With PET-OMat-S (machine-learned potential), we obtain for TiPtSi (space group P6<sub>3</sub>mc, #186) a cell volume per atom of 15.6 Å^3/atom.
With PBEsol, we obtain for Li<sub>2</sub>AuGe (space group F-43m, #216) a cell volume per atom of 14.5 Å^3/atom. Measurements on it find a volume of 14.68 Å³/atom (diffraction).